Simulation summary

formula & symmetry & case & functional & remark & result & experimental value \\
\hline
ordered CdSe0.5Te0.5 & P-4m2 & biaxially strained by -2.4% in the (001) plane & PBE+SOC & without LO-TO splitting & maximum zone-center phonon frequency (no LO-TO splitting) 168 1/cm & - \\
Ga2Al3BN6 & P3m1 & - & DFT-HSE06 & - & calculated electronic band gap 4.16 eV & - \\
Na3Li3Sb2 & P3m1 & - & DFT-PBE & - & ΔEf -0.48 eV atom⁻¹ & - \\
CoPd & R-3m & - & DFT-PBEsol & - & net magnetization 1.09 μ_B/atom & CoPd (alloy, Fm-3m): saturation moment per atom = 1.165 μB (magnetic induction) \\
Ir6AgNi & P-6m2 & - & DFT-PBEsol & - & net magnetization 0.26 μ_B/atom & - \\
Sc3GaO6 & R3 & - & DFT (LDA) & doubtful & direction-averaged hole mass mh (harmonic mean) 1.370 mₑ & - \\
CdIn & R-3m & - & DFT-PBE & - & DOS at EF 0.425 states/eV per atom; mean carrier speed at the Fermi energy 15.58 10⁵ m/s; energy difference ΔE with respect to the Cmmm phase -3.18 meV/atom & - \\
KZnLaH6 & P3m1 & - & DFT-PBEsol & - & lowest zone-center optical phonon frequency (negative if imaginary) 116.8 1/cm; one-third of the trace of the high-frequency dielectric tensor 6.945 & - \\
Pb3ZrTi2O9 & Cm & - & SevenNet-l3i5+D3(BJ) (machine-learned potential) & - & ΔEf -2.40 eV atom⁻¹ & - \\
Ga2TeSe & P-3m1 & +2.4% biaxial strain in the (0001) plane & PET-OMAD-S+D3(BJ) (machine-learned potential) & - & volume per atom 26.3 Å3/atom & - \\
Li2CuAlAs2 & R3m & P = 2.5 GPa & DFT-PBEsol & - & lattice parameter a 4.071 angstrom; c 20.04 angstrom; density 4.404 g/cc; average nearest-neighbor distance 2.414 angstrom; minimum first-shell coordination distance d_min of Li 2.330 angstrom; longest Li bond length in the first coordination shell 2.947 angstrom & - \\
Bh CoPt & - & - & revTPSS & - & net magnetization 1.12 μ_B/atom & CoPt (CuAu type, P4/mmm): saturation moment per atom = 1 μB (0 K, ordered state) \\